Simulation summary

* HfRhIr2 (P4/mmm, No. 123): r2SCAN mean Hf Bader volume 11.1 Å^3, mean Rh Bader volume 15.1 Å^3, mean Ir Bader volume 17.4 Å^3
* GdRu3B2 (P6/mmm, No. 191): r2SCAN minimum Ru–B interatomic distance 2.19 Å, closest Gd–Gd contact distance 3.02 Å
* SrPdZn2Sn (Imm2): r2SCAN ρλ along the worst axis 18.0 ×10⁻¹⁶ Ω m²
* Zn2(BO3)(OH) (P2_1, No. 4): r2SCAN r²SCAN bandgap excluding SOC 3.58 eV; vs lab value: band gap 5.33 eV (powder, 295 K, diffuse reflectance)
* C12H22N4 (P-1, No. 2): r²SCAN + SOC valence-band spin-splitting energy 0.00 meV, spin-splitting coefficient αVB 0.00 eV Å, spin splitting ΔCB 0.00 meV, spin-splitting coefficient αCB 0.00 eV Å
* Ba2La4Bi3N2 (I4/mmm, No. 139): r²SCAN+rVV10 real part ε1 of the complex permittivity for 633 nm light 9.6, ε″(633 nm) 5.6
* Pd3Cu3Ag (P63/m): r2SCAN DOS at the Fermi level 0.47 per eV per atom
* CsCuFe2Cl8 (C2/m): HSE06 theoretical direct band gap 1.65 eV
* Mo2Co3Ir3 (Pm, No. 6): r2SCAN elastic constant C11 490 GPa, elastic constant C12 157 GPa, elastic constant C13 187 GPa, elastic constant C22 524 GPa, elastic constant C23 160 GPa, elastic constant C33 497 GPa
* FeOF (P21/c): r²SCAN+U ΔHf -2.11 eV atom⁻¹
* SrBi2IrO6 (P2_1/c, No. 14): r2SCAN G-modulus 41.9 GPa, Young's modulus of elasticity 107 GPa, Poisson's ratio 0.27, density 8.90 g/cm³, inverse volume compressibility 75.3 GPa, universal elastic anisotropy index 0.56
* Hf6C4P (Cmcm, No. 63): r2SCAN ΔHf -1.12 eV atom⁻¹
* CrGeTe6 (C2/m, No. 12): r²SCAN+rVV10 Cr 3d orbital occupancy per atom 4.9, DOS-weighted average of E − EF over occupied Cr 3d states -2.11 eV, Ge 4s orbital occupancy per atom 1.7, DOS-weighted average of E − EF over occupied Ge 4s states -7.88 eV, Ge 4p orbital occupancy per atom 2.4, Te 5s orbital occupancy per atom 1.9
* K3Os(SO2)(CN)4·H2O (P-1, No. 2): r²SCAN+rVV10 S 3p orbital occupancy per atom 2.5, mean energy of the filled sulfur 3p states measured from the valence band edge -6.41 eV
* Rb2CuI2Cl2 (Cmce, No. 64): HSE06 magnitude of the largest Cu magnetic moment within atomic spheres 0.55 μB
* YTi3Bi4 (Fmmm, No. 69): r2SCAN ρλ along the worst axis 124 ×10⁻¹⁶ Ω m²